DFT results

Yb4Pd7Ge6 in Im-3m
functional: a learned potential, Reuss's bound at 300 K, on a structure that the potential relaxed and DFT didn't
KR (300 K, MLIP): 101.6 GPa

ErMgGa3 in Imma
functional: a learned potential, Reuss's bound at 300 K, on a structure that the potential relaxed and DFT didn't
KR (300 K, MLIP): 65.7 GPa

MgRuAs in P4/nmm
functional: a learned potential, Reuss's bound at 300 K, on a structure that the potential relaxed and DFT didn't
KR (300 K, MLIP): 111.5 GPa

Tb2MgPd in Fm-3m
functional: a learned potential, Reuss's bound at 300 K, on a structure that the potential relaxed and DFT didn't
KR (300 K, MLIP): 62.8 GPa

La2Al3Ge4 in Cmce
functional: a learned potential, Reuss's bound at 300 K, on a structure that the potential relaxed and DFT didn't
KR (300 K, MLIP): 73.2 GPa

MgRuB in Pnma
functional: a learned potential, Reuss's bound at 300 K, on a structure that the potential relaxed and DFT didn't
KR (300 K, MLIP): 159.5 GPa

TiCuGa2 in P4/mmm
functional: a learned potential, Reuss's bound at 300 K, on a structure that the potential relaxed and DFT didn't
KR (300 K, MLIP): 113.2 GPa

V14OsSb in Pm-3m
functional: a learned potential, Reuss's bound at 300 K, on a structure that the potential relaxed and DFT didn't
KR (300 K, MLIP): 177.4 GPa

YRhB4 in Cmmm
functional: a learned potential, Reuss's bound at 300 K, on a structure that the potential relaxed and DFT didn't
KR (300 K, MLIP): 211.3 GPa

BaRh4Bi12 in Im-3
functional: a learned potential, Reuss's bound at 300 K, on a structure that the potential relaxed and DFT didn't
KR (300 K, MLIP): 73.6 GPa

TaN in P-62m
functional: a learned potential, Reuss's bound at 300 K, on a structure that the potential relaxed and DFT didn't
KR (300 K, MLIP): 321 GPa
lab value: bulk modulus 288 GPa (powder, synchrotron X-ray diffraction in a diamond anvil cell)

Co3IrAs4 in Pm
functional: a learned potential, Reuss's bound at 300 K, on a structure that the potential relaxed and DFT didn't
KR (300 K, MLIP): 153.7 GPa

Na3NdBi2 in P-3m1
functional: PET-OMat, Reuss's bound at 300 K (on a structure that the potential relaxed and DFT didn't)
KR (300 K, MLIP): 25 GPa

MgAlHf2N4 in I-4m2
functional: PET-OMAD, Reuss's bound at 300 K (on a structure that the potential relaxed and DFT didn't)
KR (300 K, MLIP): 242 GPa

LuCd2 in P6/mmm
functional: a learned potential, Reuss's bound at 300 K, on a structure that the potential relaxed and DFT didn't
KR (300 K, MLIP): 63.6 GPa

Zr3B4C in R-3m
functional: a learned potential, Reuss's bound at 300 K, on a structure that the potential relaxed and DFT didn't
KR (300 K, MLIP): 237 GPa

LaBeC5 in Amm2
functional: a learned potential, Reuss's bound at 300 K, on a structure that the potential relaxed and DFT didn't
KR (300 K, MLIP): 116.9 GPa

TiNb2Ge2 in P4/mbm
functional: a learned potential, Reuss's bound at 300 K, on a structure that the potential relaxed and DFT didn't
KR (300 K, MLIP): 170.1 GPa

NaPd3TlSe2 in R-3m
functional: PET-OMAD, Reuss's bound at 300 K (on a structure that the potential relaxed and DFT didn't)
KR (300 K, MLIP): 24 GPa

LiZn12 in I4/mmm
functional: a learned potential, Reuss's bound at 300 K, on a structure that the potential relaxed and DFT didn't
KR (300 K, MLIP): 60.7 GPa

BaAg2Cu2S3 in Cmcm
functional: a learned potential, Reuss's bound at 300 K, on a structure that the potential relaxed and DFT didn't
KR (300 K, MLIP): 54.3 GPa

Li6LaPd8Ga2 in I4/mmm
functional: a learned potential, Reuss's bound at 300 K, on a structure that the potential relaxed and DFT didn't
KR (300 K, MLIP): 82.3 GPa

LuNi2In in Fm-3m
functional: a learned potential, Reuss's bound at 300 K, on a structure that the potential relaxed and DFT didn't
KR (300 K, MLIP): 112.2 GPa

NiF3 in R-3
functional: a learned potential, Reuss's bound at 300 K, on a structure that the potential relaxed and DFT didn't
KR (300 K, MLIP): 48.5 GPa